First-principles data

At the DFT-r2SCAN level, trigonal Cu$_{3}$PtNiIr in P3m1, No. 156 (m/n superlattice, m = 1, n = 1) shows a density of states within about 0.4 eV of the Fermi level of 0.637 states/eV per atom, a spin polarisation near the Fermi level of -17.08 % and a largest spin moment on one atom of 0.803 μB. At the DFT-PBEsol level, orthorhombic AlZrHfAsTe$_{2}$ in Pmm2, No. 25 (m/n superlattice, m = 1, n = 1) shows a density of states within about 0.4 eV of the Fermi level of 0.224 states/eV per atom. At the DFT-r2SCAN level, face-centered cubic elemental ruthenium shows a density of states within about 0.4 eV of the Fermi level of 1.069 states/eV per atom, a Drude plasma energy (mean over directions) of 10.57 eV and a resistivity times mean free path, ρλ (mean over directions) of 3.559 10⁻¹⁶ Ω m². Experimentally, Ru (P63/mmc) has a product of resistivity and mean free path of 5.06 10⁻¹⁶ Ω m² (film, by Fuchs' model, Fuchs-Sondheimer fit of resistivity against thickness). According to PBE+D3(BJ), trigonal SnSTe in P3m1, No. 156 has a density of states within about 0.4 eV of the Fermi level of 0.417 states/eV per atom. At the DFT-PBE level, orthorhombic Nb$_{3}$TaC$_{2}$N$_{2}$ in Pmm2, No. 25 (m/n superlattice, m = 1, n = 1) shows a density of states within about 0.4 eV of the Fermi level of 0.423 states/eV per atom. At the DFT-PBEsol level, hexagonal Al$_{5}$W in P6$_{3}$22, No. 182 shows a density of states within about 0.4 eV of the Fermi level of 0.175 states/eV per atom. At the WC level, monoclinic Pb$_{4}$C$_{2}$SiGe in Pm, No. 6 (m/n superlattice, m = 2, n = 2) shows a density of states within about 0.4 eV of the Fermi level of 0.247 states/eV per atom. According to DFT-r2SCAN, hexagonal IrAgCo$_{6}$ in P$\bar{6}$m2, No. 187 (m/n superlattice, m = 1, n = 1) has a density of states within about 0.4 eV of the Fermi level of 0.780 states/eV per atom, a spin polarisation near the Fermi level of -58.67 % and a largest spin moment on one atom of 1.965 μB.